Within DFT (PBE), alpha′-FeCo is found to have a volume per atom of 11.5 Å^3/atom. In experiments on FeCo (Pm-3m), the volume is 11.66 Å³/atom (diffraction).
Within DFT (PBE), Zr (Fm-3m) is found to have a D(E) averaged from about 0.2 eV below to about 0.2 eV above E_F of 1.521 states/eV per atom and an average band velocity magnitude at E_F of 4.771 10⁵ m/s.
Within DFT (PBE), BaSrTi2O6 (P4/mmm) is found to have a m_e* of 0.58 m₀.
SnPbZn2 (Pm, no. 6) (under biaxial strain of -2% in the (001) plane) was studied in DFT (PBE), where its maximum distance from Sn to its first-shell neighbors equals 3.154 Å and its (001) out-of-plane strain equals 2.049 %.
Within DFT (LDA), Ba2AgSb (Fm-3m) (+1% biaxial strain in the (110) plane) is found to have a lowest Γ-point phonon frequency excluding acoustic modes (imaginary reported as negative) of 51.41 cm^-1.
Within DFT (r2SCAN), RuPt2CoSi4 (Pm, no. 6) (6 GPa) is found to have a volume per atom of 13.4 Å^3/atom.
AlBaSi (P-6m2, no. 187) (under biaxial strain of -1% in the (0001) plane) was studied in DFT (r2SCAN), where its volume per atom equals 27.4 Å^3/atom.
Within DFT (r2SCAN), ErAgOS (I-4m2) is found to have a spin polarisation of the electronic states near the Fermi level of -96.33 % and a maximum site-projected spin moment of 2.861 Bohr magnetons.
Within DFT (PBE), Co2MoTa (Cmmm, no. 65) (remark: without LO-TO splitting) is found to have an ω_max(Γ) of 253 cm^-1.
Within PW91, a sheet of SnPtS2Se2 (+1.6% biaxial strain in its plane) is found to have a theoretical minimum vertical band gap of 1.347 eV.
Within DFT (PBEsol), titanium orthosilicate (C2, no. 5) is found to have a volume per atom of 18.7 Å^3/atom.
A freestanding sheet of NiCrBr6 was studied in DFT (PBEsol), where its D(E) averaged from about 0.2 eV below to about 0.2 eV above E_F equals 0.764 states/eV per atom, its spin polarisation of the electronic states near the Fermi level equals -75.08 % and its maximum site-projected spin moment equals 2.655 Bohr magnetons.